Computed values

Q: What does MACE-MPA-0 (machine-learned potential) give for the hafnium zirconium silicide HfZrSi₄ (Pmma)?
A: The formation energy from the elements is -0.62 eV atom⁻¹.

Task: estimate the GGA-PBE result for Sn4As3 (R-3m).
Answer: a-axis length 4.149 Å, length of lattice vector c 36.80 Å, theoretical density 6.351 g/cm^3, mean nearest-neighbour (NN) spacing 2.833 Å and minimum atomic pair distance r_min 2.787 Å
Measurements on it find a = 4.087, c = 36.045 Å (X-ray diffraction).

Q: What does DFT-LDA give for Ag(001) (slab thickness = 4.0 Å)?
A: The specific surface energy is 1.33 J/m².
As measured, Ag (Fm-3m) has a mean surface energy of 1.14 J/m² (crystal-vapour).

Task: estimate the PET-MAD-S 1.6+D3(BJ) (machine-learned potential) result for the (010) face of hafnium zirconium selenide HfZrSe₄ (P2₁/m) (slab thickness = 5.9 Å).
Answer: specific surface energy 1.17 J/m²

Q: What does vdW-DF-cx give for Mn_Ti in TiNb₂CN₂ (P-3m1) (1/4 substitution)?
A: The mean density of states in a window of roughly ±0.4 eV centred on E_F is 0.415 states/eV per atom, the spin polarisation of the electronic states near the Fermi level is 0.29 %, the total spin moment per cell is 4.144 μ_B and the maximum spin magnetic moment on a single atom is 3.787 μ_B.

Q: What does GGA-PBE give for neutral Tiᵢ in lead titanium tantalum oxide Pb₂TiTaO₆ (P4/mmm) (periodic cell with 30 atoms)?
A: The mean density of states in a window of roughly ±0.4 eV centred on E_F is 0.358 states/eV per atom.

Task: estimate the GGA-PBEsol result for the (10-10) surface of NiAs-type MoN (P63/mmc) (5.0 Å film).
Answer: specific surface energy 1.08 J/m²

Task: estimate the r2SCAN meta-GGA result for the (110) surface of MgV2O6 (C2/m) (6.4 Å film).
Answer: calculated E_gap 2.95 eV

Q: What does GGA-PBEsol give for the (10-10) face of potassium thallium chloride KTlCl₂ (P-3m1) (slab thickness = 3.7 Å)?
A: The E_vac − E_VBM is 5.77 eV.

Task: estimate the PBE+D3 result for Al substituting for Hg (next to 4 I) in Cd2Hg2Cl3I5 (Pmm2) (1 in 4) (remark: doubtful).
Answer: total spin moment per cell 0.162 μ_B and maximum spin magnetic moment on a single atom 0.074 μ_B

Task: estimate the GGA-PBE result for neutral v_Si (10-fold site) in titanium tantalum silicide TiTaSi₄ (F222) (36-atom supercell, referenced to the pure elements) (remark: doubtful: it includes the strain energy of another functional's geometry).
Answer: ΔE_f 2.17 eV

Task: estimate the SevenNet-0 (machine-learned potential) result for In₄GaSb₃As₂ (Cm).
Answer: incompressibility 40 GPa

Q: What does HSE06@PBE give for a free-standing 2D crystal of 2H-WTe₂ (1L nanosheet)?
A: The E_vac − E_VBM is 4.71 eV.

Task: estimate the RPBE result for a (10-10)-oriented film of niobium carbide Nb₂C (thickness ~8 Å, Mo replacing the outermost Nb atoms).
Answer: mean density of states in a window of roughly ±0.2 eV centred on E_F 0.776 states/eV per atom

Task: estimate the r2SCAN meta-GGA result for neutral Pb_Ge (site 4 of 5) in lead germanide PbGe₇ (Pmm2) (periodic cell with 32 atoms).
Answer: mean density of states in a window of roughly ±0.4 eV centred on E_F 0.073 states/eV per atom

Task: estimate the r2SCAN meta-GGA result for the (001) surface of C49 TiSi2 (Cmcm) (3.5 Å film).
Answer: work function Φ 4.35 eV
As measured, TiSi2 (Fddd) has a work function of 3.95 eV.

Task: estimate the GGA-PBEsol result for Te_Sb in InAlPSb (R3m) (1/7 substitution).
Answer: mean density of states in a window of roughly ±0.4 eV centred on E_F 0.157 states/eV per atom

Q: What does EAM (force field) give for FePt₂Ni intermetallic (Pmmm)?
A: The G_Hill is 55.10 GPa, the Young's modulus (Voigt–Reuss–Hill average) is 152.1 GPa, the VRH Poisson's ratio is 0.380, the v_L (polycrystal) is 4.161 km s⁻¹, the shear sound speed (polycrystalline) is 1.829 km s⁻¹ and the Debye temperature Θ_D from the average sound velocity is 263.3 K.

Q: What does rev-vdW-DF2 give for P substituting for C (next to 3 Si) in Sn4Si4C5Ge3 (Pm) (10% P) (remark: doubtful: the cells may differ in a second way, such as a distortion that only some of them made, so their differences needn't come from the stated change)?
A: The mean density of states in a window of roughly ±0.4 eV centred on E_F is 0.153 states/eV per atom.

Q: What does r2SCAN meta-GGA give for the strontium copper oxide Sr₂CuO₄ (I4/mmm) (remark: doubtful: it includes the strain energy of another functional's geometry)?
A: The formation energy from the elements is -2.03 eV atom⁻¹.

Q: What does AM05 give for the iron sulfide Fe₂S₃ (R-3c)?
A: The mean density of states in a window of roughly ±0.4 eV centred on E_F is 0.769 states/eV per atom.

Q: What does HSE06 hybrid DFT give for TiSiC₂(11-20) (P6₃mc) (slab thickness = 8.0 Å)?
A: The CBM depth below vacuum is 3.08 eV.

Q: What does r2SCAN+SOC give for the (10-10) face of hafnium zirconium carbide Hf₂ZrC₃ (P-3m1) (slab thickness = 11.3 Å)?
A: The work function Φ is 3.86 eV.

Q: What does optB88-vdW give for the (110) surface of AgNiAl (I4mm) (8.5 Å film)?
A: The work function Φ is 4.65 eV.

Q: What does GGA-PBEsol give for W_Hf (site 1 of 2) in Ti₃Hf₂C₂N₃ (R3m) (1/8 substitution)?
A: The mean density of states in a window of roughly ±0.4 eV centred on E_F is 0.325 states/eV per atom.

Q: What does GGA-PBEsol give for Si₃C₂Sn (P1)?
A: The V/N is 15.0 Å³ per atom.

Task: estimate the GGA-PBEsol result for the gallium aluminum arsenide GaAl₄As₅ (I-4).
Answer: calculated E_g (direct) 1.585 eV

Q: What does GGA-PBE give for the (11-20) face of tantalum niobium carbide TaNbC₂ (P-6m2) (slab thickness = 5.5 Å) (remark: doubtful: it includes the strain energy of another functional's geometry)?
A: The specific surface energy is 2.08 J/m².

Task: estimate the r2SCAN+rVV10 result for Ag_Zn in C15 MgZn₂ (Fd-3m) (1/16 substitution) (remark: doubtful: the k-mesh, or the interpolation on it, may be too coarse).
Answer: mean density of states in a window of roughly ±0.4 eV centred on E_F 0.264 states/eV per atom

Q: What does r2SCAN meta-GGA give for N_O (4-fold site) in baddeleyite-type HfO₂ (x_N = 6.25%) (remark: doubtful)?
A: The maximum spin magnetic moment on a single atom is 0.502 μ_B.

Q: What does GGA-PBEsol give for Hf_Lu in rock-salt LuBi (x_Hf = 25%)?
A: The a-axis length is 6.057 Å, the mean distance between the dopant and its 6 nearest neighbours is 3.028 Å and the per-atom volume change ΔV/V_0 is -3.645 %.

Q: What does HSE06 hybrid DFT give for Zn_Ga (site 3 of 3) in Ga₃AlN₃P (Cm) (x_Zn = 5.56%)?
A: The calculated largest E_g near the Fermi energy is 0.366 eV and the calculated occupied-unoccupied gap is 0.000 eV.